DFT (PBEsol) run on rubidium hexafluoroplatinate(IV) (Rb₂PtF₆) [Fm-3m] finished: frequency of the lowest Γ-point optical mode (negative values denote imaginary frequencies) = 50.86 cm⁻¹
DFT (PBEsol) run on GaAlB2N4 [Amm2] finished: low-frequency dielectric constant = 10.5
r2SCAN meta-GGA run on K2TlInBr4 [P2/m] (remark: without LO-TO splitting) finished: maximum zone-center phonon frequency (no LO-TO splitting) = 129 cm⁻¹
r2SCAN+D3(BJ) run on zirconium molybdate (ZrMo₂O₈) [C2/m] finished: calculated E_gap = 3.38 eV
r2SCAN+SOC run on Hf₄AlPC₂ [P-6m2] finished: volume = 15.8 Å^3/atom
r2SCAN+rVV10 run on Nb-Mn compound Nb₄Mn [I4/m], (001)-plane biaxial strain: +3%, cell clamped out of plane finished: near-Fermi-level density of states (DOS, window half-width ≈ 0.2 eV) = 0.912 states/eV per atom, elastic strain energy = 36.62 meV/atom, average in-plane stress (tensile positive) = 11.12 GPa
HSE06 hybrid DFT run on Sr2NiCuAs2 [P-6m2] finished: heat of formation = -0.89 eV/atom
LAK run on ordered Sn₃.₅Ge₁.₅Pb [P3m1] finished: calculated E_gap = 0.00 eV
DFT (PBEsol) run on ordered In₀.₆Ga₀.₄As [Imm2] finished: isotropic shear modulus μ (Hill approximation) = 31.59 GPa, Young's modulus (Voigt–Reuss–Hill average) = 80.64 GPa, highest Γ-point phonon frequency of the simulation cell = 249.0 cm⁻¹, VRH Poisson's ratio = 0.276, calculated Vickers hardness (empirical relation) = 4.770 GPa, polycrystalline longitudinal elastic wave velocity vl = 4.307 km/s
DFT (PBEsol) run on β-cristobalite AlPO4 [F-43m] finished: frequency of the lowest Γ-point optical mode (negative values denote imaginary frequencies) = -77.94 cm⁻¹
r2SCAN meta-GGA run on Ca-Mg-Zn-Al compound CaMgZn₂Al₂ [P-3m1], using the BaMgZn₂Al₂ cell parameters finished: average nearest-neighbour interatomic distance = 2.803 Å, average Ca-site bond length (14 nearest neighbors) = 3.547 Å
r2SCAN-L run on rock-salt calcium oxide finished: volume = 13.8 Å^3/atom; vs measured: volume = 13.95 Å³/atom (298 K, diffraction)
HSEsol+SOC run on Pb4CGe3 [P-4m2] finished: near-Fermi-level density of states (DOS, window half-width ≈ 0.2 eV) = 0.164 states/eV per atom
DFT (PBEsol) run on CsCdYF₆ (cesium cadmium yttrium fluoride) [P312] finished: frequency of the lowest Γ-point optical mode (negative values denote imaginary frequencies) = 55.15 cm⁻¹, ⟨ε∞⟩ = 2.087, zero-frequency electronic refractive index (directional average) = 1.445, extraordinary minus ordinary refractive index = -0.053
HSE06 hybrid DFT run on cinnabar cadmium telluride [P3₁21] finished: calculated minimum direct energy gap = 1.042 eV; vs measured: CdTe (F-43m): band gap = 1.45 eV (298 K)
B1WC run on TlAuI₂ (thallium gold iodide) [C2/m] finished: frequency of the lowest Γ-point optical mode (negative values denote imaginary frequencies) = 28.06 cm⁻¹
DFT (PBEsol) run on Ta-Nb-W compound Ta₂NbW₅ [Pmm2] finished: heat of formation = 0.08 eV/atom
DD-r2SCANH run on KScSe₂ (potassium scandium selenide) [R-3m] finished: calculated E_gap = 2.83 eV
GFN1-xTB (tight binding) run on silicon carbide (SiC) [Cmmm], at p = 6 GPa finished: volume = 14.6 Å^3/atom; vs measured: SiC (R3m) at ambient pressure: volume = 10.33 Å³/atom (diffraction)
MACE-MPA-0 (machine-learned potential) run on V2Fe [P-3m1], at 7.5 GPa (remark: without LO-TO splitting) finished: maximum zone-center phonon frequency (no LO-TO splitting) = 305 cm⁻¹
r2SCAN meta-GGA run on Au2Ag3 [C2/m] finished: frequency of the lowest Γ-point optical mode (negative values denote imaginary frequencies) = 75.42 cm⁻¹
N12 run on K₃In₂I₅ (potassium indium iodide) [C2/m] finished: volume = 44.1 Å^3/atom
HSE06 hybrid DFT run on Zr-Rh-In compound Zr₄RhIn [P4/mmm] finished: volume = 21.0 Å^3/atom
DFT (PBEsol) run on Sr4AgAu3P2Sb2 [Imm2] finished: volume = 25.0 Å^3/atom